DFT results

1. PdSr2 (space group I4/mmm): r²SCAN average volume per atom 35 Å3/atom
2. As3Cs2Mg4Na2P (space group I4mm), at p = 4 GPa: r²SCAN average volume per atom 25 Å3/atom
3. Ca2H6Ru (space group Fm-3m): DFT-LDA average volume per atom 10 Å3/atom
4. Cd3S4Zn (space group P6_3mc): GGA-PBEsol average volume per atom 23 Å3/atom
5. CdGa6W3Zn2 (space group Fmmm): HSE average volume per atom 15 Å3/atom
6. AlCuS2 (space group P-4m2): SevenNet-l3i5 (machine-learned potential) average volume per atom 19 Å3/atom; vs expt.: AlCuS2 (I-42d): volume = 18.38 Å³/atom (diffraction)
7. Cd2RuTi3 (space group P4/mmm): r²SCAN (remark: doubtful) average volume per atom 17 Å3/atom
8. AlB3P4 (space group Cm), +0.8% biaxial strain in the (010) plane: AM05 average volume per atom 14 Å3/atom
9. rock-salt MgSe (space group Fm-3m), +4.5% (110) biaxial strain: SCAN average volume per atom 22 Å3/atom
10. IrMgNbNi (space group F-43m): GGA-PBEsol average volume per atom 15 Å3/atom
11. Ba2CaO3 (space group Immm): MACE-MPA-0+D3(BJ) (machine-learned potential) average volume per atom 19 Å3/atom
12. GeSi6Sn (space group P-42m): GGA-PBEsol average volume per atom 22 Å3/atom
13. AlInTe3 (space group P2_1/m): SOGGA average volume per atom 33 Å3/atom
14. hexagonal close-packed Ir, +3.6% (11-20) biaxial strain: r²SCAN average volume per atom 15 Å3/atom; vs expt.: unstrained Ir (Fm-3m): volume = 14.15 Å³/atom (diffraction)
15. NbRh (space group P2/m): PET-OMat-S (machine-learned potential) average volume per atom 16 Å3/atom; vs expt.: NbRh (P4/mmm): volume = 15.38 Å³/atom (diffraction)
16. HfSe2Te2Ti (space group P3m1), -2% (0001) biaxial strain: optB88-vdW average volume per atom 26 Å3/atom